Computed values

vdW-DF-cx run on tetragonal Pt₄NiCu₅ (P4/mmm, No. 123), +2% biaxial strain in the (001) plane finished: calculated Eg = 0.0 eV
GW (G₀W₀@PBE) run on CuAu-ordered Ga₂PAs, -2% biaxial strain in the (001) plane finished: calculated Eg = 1.5 eV; vs observed: unstrained Ga2PAs (alloy, F-43m): band gap = 2.0 eV (300 K)